First-principles data

When tetragonal Fe2Co3Ni3 in No. 99 (-1.5% [110] uniaxial strain) is calculated with GGA-PBEsol, the density of states N(E) averaged over approximately EF ± 0.2 eV is 0.816 states/eV per atom, the spin polarisation near the Fermi level is -55.22 %, the maximum atom-resolved spin moment is 2.655 μ_B, the E_strained − E_unstrained is 2.383 meV/atom and the uniaxial tensile stress (negative in compression) is -4.475 GPa.
As measured, Co (cubic close-packed (fcc), nanocrystalline, Fm-3m) has an ordered moment of 1.8 μB (film, 21.6 nm, for Co, 300 K, SQUID magnetometry). When fcc cobalt is calculated with GGA-PBE, the density of states N(E) averaged over approximately EF ± 0.2 eV is 1.142 states/eV per atom, the mean Fermi speed is 3.792 10⁵ m/s, the spin polarisation near the Fermi level is -73.60 % and the maximum atom-resolved spin moment is 1.686 μ_B.
When orthorhombic HfZr2Nb2N5 in No. 71 is calculated with GGA-PBEsol, the density of states N(E) averaged over approximately EF ± 0.2 eV is 0.391 states/eV per atom.
We ran SCAN on tetragonal Fe2CoPd5 in No. 123 and found that its density of states N(E) averaged over approximately EF ± 0.2 eV is 0.450 states/eV per atom, its spin polarisation near the Fermi level is -47.62 % and its maximum atom-resolved spin moment is 3.389 μ_B.